DFT results

Sr3SnSe2S2 (Cm) by r2SCAN+rVV10 => cell volume per atom 28.5 Å3/atom
CoS (No. 160) by DFT-r2SCAN => cell volume per atom 13.2 Å3/atom; vs observed: CoS (P63/mmc): volume = 12.66 Å³/atom (diffraction)
Si3As4 (C2/m) by DFT-r2SCAN => cell volume per atom 25.3 Å3/atom
IrVO4 (No. 109), NSP calculation by r2SCAN+U => cell volume per atom 10.3 Å3/atom
K2SrHgSbAs (No. 26) by DFT-r2SCAN => cell volume per atom 32.4 Å3/atom
Zr3Zn3N (No. 227) by DFT-r2SCAN => cell volume per atom 15.7 Å3/atom
TaMo3 (No. 225) by DFT-r2SCAN => cell volume per atom 16.1 Å3/atom
YBiSb2O8 (No. 13) by DFT-r2SCAN => cell volume per atom 13.0 Å3/atom